Calculated properties

In experiments on BrNaO3 (P213), a = 6.69 Å (NaClO3 type). With PBE0, we obtain for BrNaO3 (P213) a unit-cell edge length a of 6.737 Å.
Measurements on F4LiY (I41/a) find a = 5.175, c = 10.74 Å (scheelite type). With PBE0, we obtain for YLF (F4LiY) a unit-cell edge length a of 5.173 Å and a c-axis lattice parameter of 10.744 Å.
When Cs3I9Sb2 (P-3m1) is measured, a = 8.407, c = 10.399 Å (layered polymorph, 300 K, powder XRD). With SCAN, we obtain for 2D layered perovskite Cs3I9Sb2 a unit-cell edge length a of 8.484 Å and a c-axis lattice parameter of 10.456 Å.
Experimentally, SrSn2Se4 (Fdd2) has a = 21.892, b = 21.893, c = 13.547 Å (293 K, diffraction, on the paper's own axes). With revPBE, we obtain for SrSn2Se4 (Fdd2) (remark: it relaxed far from the starting structure) a unit-cell edge length a of 22.100 Å, a lattice constant b of 21.883 Å and a c-axis lattice parameter of 15.749 Å.
In experiments on Cu2S4SnTl2 (Ibam), a = 5.379, b = 11.268, c = 13.413 Å (175 K, diffraction, on the paper's own axes). With r2SCANh, we obtain for Cu2S4SnTl2 (Ibam) a unit-cell edge length a of 5.317 Å, a lattice constant b of 11.456 Å and a c-axis lattice parameter of 13.603 Å.
Experimentally, In2S6Zn3 (P3m1) has a = 3.87, c = 18.9 Å (X-ray diffraction). Calculations on In2S6Zn3 (P3m1) with revPBE+D3 yield a unit-cell edge length a of 3.845 Å and a c-axis lattice parameter of 18.067 Å.
Measurements on CrO4Y (I41/amd) find a = 7.089, c = 6.281 Å (zircon, 300 K, powder XRD). With r2SCAN+rVV10, we obtain for zircon-type CrO4Y a unit-cell edge length a of 7.088 Å and a c-axis lattice parameter of 6.233 Å.
As measured, Cr5Ge3 (I4/mcm) has a = 9.41, c = 4.783 Å (D8_m (W5Si3 type)). With DFT (PBEsol), we obtain for Cr5Ge3 (I4/mcm) a unit-cell edge length a of 9.199 Å and a c-axis lattice parameter of 4.645 Å.
As measured, Yb2CdS4 (Fd-3m) has a = 11.068 Å (spinel). With r2SCAN meta-GGA, we obtain for Yb2CdS4 (Fd-3m) a unit-cell edge length a of 11.120 Å.
Measurements on CLi2O3 (C2/c) find a = 8.345, b = 4.975, c = 6.16 Å (4 K, neutron powder diffraction, on the paper's own axes). With optB86b-vdW, we obtain for zabuyelite (CLi2O3) a unit-cell edge length a of 8.387 Å, a lattice constant b of 5.002 Å, a c-axis lattice parameter of 6.141 Å and a β of 114.73 °.
In experiments on Mn2Mo3O8 (P63mc), a = 5.795 Å (Zn2Mo3O8 type, hexagonal). Calculations on iseite (Mn2Mo3O8) with rVV10 yield a unit-cell edge length a of 5.868 Å and a c-axis lattice parameter of 10.176 Å.
In experiments on Pt5Se4 (P21/c), a = 6.584, b = 4.602, c = 11.1 Å (single crystal, X-ray diffraction, on the paper's own axes). With PBE0, we obtain for luberoite (Pt5Se4) a unit-cell edge length a of 6.605 Å, a lattice constant b of 4.618 Å, a c-axis lattice parameter of 11.159 Å and a β of 101.84 °.